Measurements on SnMnNi2 (Fm-3m) find a saturation moment per atom of 0.995 μB (L2_1 Heusler). Heusler SnMnNi2 in Fm-3m, cubic was studied in HSEsol, where its net magnetic moment equals 1.16 μB per atom.

L12 Al3Sc was studied in PBE+D3, where its volume equals 16.6 Å³ per atom.

In experiments on As4S3 (Pnma), the bulk modulus is 17 GPa (β, 298 K, isothermal). Within r2SCAN+D3, dimorphite (As4S3) is found to have a bulk modulus of 11 GPa.

Within r2SCAN, CdI2-type VCl2 in P-3m1, trigonal is found to have a volume of 22.4 Å³ per atom.

Measurements on SnS (Pnma) find a volume of 24.54 Å³/atom (diffraction). Within PBEsol, α-SnS in Pnma, orthorhombic is found to have a volume of 23.4 Å³ per atom.

As measured, PtHf (Cmcm) has a formation enthalpy of -226 kJ/mol, or -1.171 eV/atom (experimental value quoted from Gachon et al.). B33 PtHf was studied in HSE06, corrected for spin-orbit coupling, where its formation energy equals -1.26 eV per atom.

In experiments on ZnNa2Ge2Se6 (I4/mcm), a = 7.757, c = 18.734 Å (293 K, diffraction). ZnNa2Ge2Se6 in I4/mcm, tetragonal was studied in r2SCAN+D3, where its lattice constant a equals 7.730 Å and its lattice constant c equals 18.708 Å.

In experiments on Fe4PrP12 (Im-3), the volume is 14.03 Å³/atom (diffraction). filled skutterudite Fe4PrP12 was studied in r2SCAN+D4, where its volume equals 13.8 Å³ per atom.

Measurements on Ta4AlC3 (P63/mmc) find a highest zone-centre phonon of 685 cm⁻¹ (α, highest Raman-active mode, E1g, Raman spectroscopy). Ta4AlC3 in P63/mmc was studied in revTPSS (remark: without LO-TO splitting), where its highest zone-center phonon frequency equals 727 cm⁻¹.

When CrSb2 (Pnnm) is measured, the volume is 22.59 Å³/atom (diffraction). Within BLYP, marcasite CrSb2 is found to have a volume of 24.9 Å³ per atom.

Within r2SCAN, CsSbSe2 in P21/c is found to have a formation energy of -0.84 eV per atom.

Within r2SCAN-L, Mo2S3 in P21/m, monoclinic is found to have a net magnetic moment of 0.03 μB per atom.

NaLiHSiB3O8 in P21/c was studied in r2SCAN0, where its calculated least direct gap equals 8.36 eV.

Within HSE06, Pb3Bi(PO4)3 in Cc (on the r2SCAN structure) is found to have a calculated band gap of 5.05 eV.

Within r2SCAN, BiO4I in Pca21, orthorhombic is found to have a cohesive energy of 3.27 eV per atom.

In experiments on EuS (Fm-3m), the volume is 26.58 Å³/atom (diffraction). Within MACE-MPA-0 (a learned potential that was trained on PBE), at its own relaxed structure and not DFT's, rock-salt EuS in Fm-3m, cubic is found to have a volume of 25.1 Å³ per atom.

As measured, Sc5Si3 (P63/mcm) has a formation enthalpy of -719.1 kJ/mol, or -0.9316 eV/atom (solute-solvent drop calorimetry at 1473 K). Sc5Si3 in P63/mcm, hexagonal was studied in r2SCAN+D3, where its formation energy equals -0.84 eV per atom.

In5RhCe in P4/mmm, tetragonal was studied in r2SCAN+D3, where its formation energy equals -0.57 eV per atom.

Experimentally, As (R-3m) has a volume of 21.33 Å³/atom (78 K, diffraction). gray As was studied in revTPSS, where its volume equals 21.4 Å³ per atom.

Within PBE, Pd3P2S8 in P-3m1 is found to have a formation energy of -0.34 eV per atom.

Within r2SCAN, L12 IrMn3 is found to have a cohesive energy of 4.57 eV per atom.

As measured, ScPO4 (I41/amd) has a volume of 10.50 Å³/atom (diffraction). pretulite (ScPO4) was studied in MS2, where its volume equals 10.5 Å³ per atom.

Within PBE+D3, KEuSiS4 in P21 is found to have a spin moment of Eu of 6.36 μB.

Experimentally, Bi2Cs3Br9 (P-3m1) has an optical gap of 2.58 eV (layered vacancy-ordered triple perovskite, powder, 300 K, diffuse reflectance). Bi2Cs3Br9 perovskite (on the r2SCAN+rVV10 structure) was studied in QSGW with the vertex, where its calculated band gap equals 4.36 eV.

Measurements on YB6 (Pm-3m) find a bulk modulus of 165.9 GPa (cubic CaB6-type, 300 K, synchrotron X-ray diffraction in diamond anvil cell). YB6 in Pm-3m (on the r2SCAN structure) was studied in RPA, where its bulk modulus equals 180 GPa.

In the lab, Ni3Ta (P21/m) shows a = 4.532, b = 5.125, c = 8.632 Å (quoted cell, on the paper's own axes). Within rVV10, Ni3Ta in P21/m, monoclinic is found to have a lattice constant a of 4.573 Å, a lattice constant b of 5.159 Å, a lattice constant c of 8.700 Å and a cell angle β of 100.82 degrees.

Within B3LYP, In2Ag2GeSe6 in Cc, monoclinic is found to have a formation energy of -0.49 eV per atom.

When Sc3In (P63/mmc) is measured, the Debye temperature is 343 K (from elastic constants, sound velocity). hexagonal Sc3In in P63/mmc was studied in optB86b-vdW, where its longitudinal speed of sound equals 5.14 km/s, its transverse speed of sound equals 2.98 km/s and its Debye temperature equals 348 K.

Experiment gives GaSb (F-43m) a C44 of 43.2 GPa (ZnS type, single crystal, adiabatic). Within r2SCANh, cubic GaSb is found to have an elastic constant C33 of 90.1 GPa, an elastic constant C44 of 46.9 GPa and an elastic constant C66 of 46.9 GPa.

Experimentally, InAs (F-43m) has a bulk modulus of 57.9 GPa (from measured elastic constants). Within optB86b-vdW, zinc-blende InAs is found to have a bulk modulus of 52 GPa.

wolframite-type WMnO4 was studied in optB86b-vdW, where its isotropic shear modulus equals 58.5 GPa, its isotropic Young's modulus equals 153 GPa, its isotropic Poisson's ratio equals 0.306, its elastic constant C11 equals 189 GPa, its elastic constant C12 equals 87.7 GPa and its elastic constant C13 equals 102 GPa.

As measured, VAu2 (Cmcm) has a volume of 15.93 Å³/atom (diffraction). Within BLYP, VAu2 in Cmcm is found to have a volume of 18.1 Å³ per atom.